Calculated properties

1. Rb2ZnGe (No. 63): PBEsol bulk modulus 16 GPa
2. Hg2MgZnSe4 (No. 82): r2SCAN bulk modulus 53 GPa
3. Nb5W3 (No. 65): MACE-MPA-0 (machine-learned potential) bulk modulus 243 GPa
4. B8 magnesium telluride: r2SCAN bulk modulus 50 GPa
5. K2CdSnS4 (No. 5): MACE-MPA-0 (machine-learned potential) bulk modulus 22 GPa
6. rubidium calcium fluoride (No. 127): PET-MAD-S 1.6 (machine-learned potential) bulk modulus 53 GPa [experiment: RbCaF3 (cubic perovskite, Pm-3m): bulk modulus 50.33 GPa (298 K, adiabatic, from single-crystal elastic constants, ultrasonic pulse)]
7. Zr6NbBi (No. 38): PET-OMat-S (machine-learned potential) bulk modulus 90 GPa
8. Nb2MoNi (No. 123): MACE-MPA-0 (machine-learned potential) bulk modulus 187 GPa
9. Cs4Rb4ZnHgBi4 (No. 12): PBEsol bulk modulus 10 GPa
10. Y5InAl4 (P4/mmm): PET-OMAD-S (machine-learned potential) bulk modulus 60 GPa
11. vanadium dioxide (No. 12): r2SCAN bulk modulus 157 GPa [experiment: VO2 (monoclinic M1, P21/c): bulk modulus 194 GPa (single crystal, 300 K, single-crystal XRD equation of state)]
12. HfZrNiGeSi (No. 8): SevenNet-l3i5 (machine-learned potential) bulk modulus 156 GPa
13. Ba2ZnPAs (P21/m): PET-OMAD-S (machine-learned potential) bulk modulus 30 GPa
14. SrZrPd2 (No. 123): PBEsol bulk modulus 81 GPa
15. Fr3KBrCl3 (No. 38): PET-MAD-S 1.6+D3(BJ) (machine-learned potential) bulk modulus 13 GPa
16. Mg2Au3Ag4 (No. 12): PET-OMat-S (machine-learned potential) bulk modulus 90 GPa
17. Al3GaS4I4 (Cm): r²SCAN+D3(BJ) bulk modulus 18 GPa
18. PdGaO2 (No. 166): SevenNet-0 (machine-learned potential) bulk modulus 170 GPa
19. Rh3CoNi12 (No. 123): PET-OMat-S (machine-learned potential) bulk modulus 196 GPa
20. Ga4AlIn3As6Sb2 (No. 8): PET-MAD-S 1.6 (machine-learned potential) bulk modulus 56 GPa
21. Co12CuPd3 (No. 187): PET-OMat-S (machine-learned potential) bulk modulus 175 GPa
22. CdHg4SeSTe3 (No. 6): Stillinger-Weber (force field) bulk modulus 48 GPa
23. V8Cr (No. 139): PBEsol bulk modulus 205 GPa
24. Ba2Ag6In (No. 164): r2SCAN bulk modulus 49 GPa